Calculated properties

r2SCAN+D3(BJ) run on C4H20Cl6Ir2O6 in P-1, -0.8% biaxial strain in the (001) plane finished: lattice constant a = 7.042 Å, lattice constant b = 7.324 Å, lattice constant c = 8.604 Å, density = 3.065 g/cm³, mean distance to the nearest neighbour = 1.287 Å, shortest distance from H to its first shell of neighbours = 0.979 Å; vs measured: C4H20Cl6Ir2O6 (P-1): a = 7.144, b = 7.488, c = 8.636 Å (single crystal, 100 K, single-crystal X-ray diffraction, on the paper's own axes)
HSE06+D3 run on C3H9ClSn in P21/m finished: lattice constant a = 6.251 Å, lattice constant b = 7.868 Å, lattice constant c = 6.893 Å, density = 1.952 g/cm³, mean distance to the nearest neighbour = 1.258 Å, β of the conventional cell = 90.57 °
r2SCAN run on Pd2Pb intermetallic in P63/mmc, -1% biaxial strain in the (0001) plane finished: strain normal to the (0001) plane = 0.841 %
PBEsol run on B2 AgSc finished: elastic constant C44 = 48.32 GPa, Poisson's ratio (Hill average) = 0.350, longitudinal speed of sound in a polycrystal = 4.506 km/s, transverse speed of sound in a polycrystal = 2.164 km/s, elastic Debye temperature = 269.8 K